Computed values

WSi (space group P2$_1$3) by DFT-r2SCAN → shear modulus μ 143 GPa, elastic modulus (E) 359 GPa
Ti$_2$V$_2$O$_7$ (space group P-1) by r2SCAN+U → shear modulus μ 93 GPa, elastic modulus (E) 242 GPa
Zr$_2$Ga (space group I4/mcm) by DFT-r2SCAN → shear modulus μ 59 GPa, elastic modulus (E) 150 GPa
KSbO$_2$ (space group C2/c) by DFT-r2SCAN → shear modulus μ 18 GPa, elastic modulus (E) 46 GPa
cubic Sc2O3 (space group Ia-3) by DFT-r2SCAN → shear modulus μ 87 GPa, elastic modulus (E) 225 GPa; vs expt.: shear modulus 90.52 GPa (sonic resonance), Young's modulus 241.24 GPa (ceramic, transparent, low porosity)
Sr$_{16}$V$_{12}$O$_{39}$ (space group P1) by r2SCAN+U → shear modulus μ 89 GPa, elastic modulus (E) 222 GPa
SmNpO$_4$ (space group R-3m) by DFT-r2SCAN → shear modulus μ 73 GPa, elastic modulus (E) 194 GPa
Mn$_5$O$_8$ (space group C2/m) by r2SCAN+U → shear modulus μ 60 GPa, elastic modulus (E) 161 GPa
monoclinic LiYO$_2$ by DFT-r2SCAN → shear modulus μ 50 GPa, elastic modulus (E) 132 GPa
full-Heusler Co$_2$FeAl by DFT-r2SCAN → shear modulus μ 121 GPa, elastic modulus (E) 303 GPa
LiMo$_8$O$_{12}$(PO$_4$)$_8$ (space group P-1) by r2SCAN+U → shear modulus μ 33 GPa, elastic modulus (E) 82 GPa
Sc$_{12}$Co$_6$Sb (space group Im-3) by DFT-r2SCAN → shear modulus μ 40 GPa, elastic modulus (E) 103 GPa
Zn2SiTe4 (space group I-4) by r2SCAN+rVV10 → shear modulus μ 24 GPa, elastic modulus (E) 60 GPa
Mg$_2$ZrO$_4$ (space group P4$_3$22) by DFT-r2SCAN → shear modulus μ 73 GPa, elastic modulus (E) 188 GPa
yavapaiite-type BaZr(PO$_4$)$_2$ by r2SCAN+rVV10 → shear modulus μ 37 GPa, elastic modulus (E) 93 GPa
antiperovskite Mn$_3$SnN by DFT-r2SCAN → shear modulus μ 59 GPa, elastic modulus (E) 145 GPa
ZrMn$_4$P$_2$ (space group P4$_2$/mnm) by DFT-r2SCAN → shear modulus μ 86 GPa, elastic modulus (E) 209 GPa
carlfriesite (CaTe$_3$O$_8$) by DFT-r2SCAN → shear modulus μ 46 GPa, elastic modulus (E) 112 GPa
Mg$_3$MnTe$_4$ (space group Pmn2$_1$) by DFT-r2SCAN → shear modulus μ 13 GPa, elastic modulus (E) 35 GPa
FeAlSi (space group P4mm) by DFT-r2SCAN → shear modulus μ 84 GPa, elastic modulus (E) 202 GPa
hexagonal CdS by r2SCAN+rVV10 → shear modulus μ 16 GPa, elastic modulus (E) 44 GPa; vs expt.: shear modulus 15 GPa (hexagonal, polycrystal, 293 K), Young's modulus 41 GPa (polycrystal, 298 K)
Ca3SbN (space group Pm-3m) by r2SCAN+rVV10 → shear modulus μ 56 GPa, elastic modulus (E) 130 GPa
Sc3RuC4 (space group Immm) by DFT-r2SCAN → shear modulus μ 120 GPa, elastic modulus (E) 299 GPa
GeMoO$_2$ (space group R-3m) by DFT-r2SCAN → shear modulus μ 83 GPa, elastic modulus (E) 211 GPa
Mg$_2$BN$_2$Br (space group C2/c) by DFT-r2SCAN → shear modulus μ 31 GPa, elastic modulus (E) 82 GPa
orthorhombic KCaCl$_3$ by r2SCAN+rVV10 → shear modulus μ 12 GPa, elastic modulus (E) 32 GPa
Mg2Ga (space group P-62c) by DFT-r2SCAN → shear modulus μ 25 GPa, elastic modulus (E) 65 GPa
CuCrZrSe$_4$ (space group P4$_1$22) by DFT-r2SCAN → shear modulus μ 30 GPa, elastic modulus (E) 80 GPa
Zr4Co2In4Sn (space group P2/m) by DFT-r2SCAN → shear modulus μ 63 GPa, elastic modulus (E) 156 GPa
KH2PO3S (space group Cm) by DFT-r2SCAN → shear modulus μ 15 GPa, elastic modulus (E) 37 GPa
AlB2-type YB$_2$ (space group P6/mmm) by DFT-r2SCAN → shear modulus μ 158 GPa, elastic modulus (E) 360 GPa
Ir$_2$O$_5$ (space group C2/c) by DFT-r2SCAN → shear modulus μ 99 GPa, elastic modulus (E) 254 GPa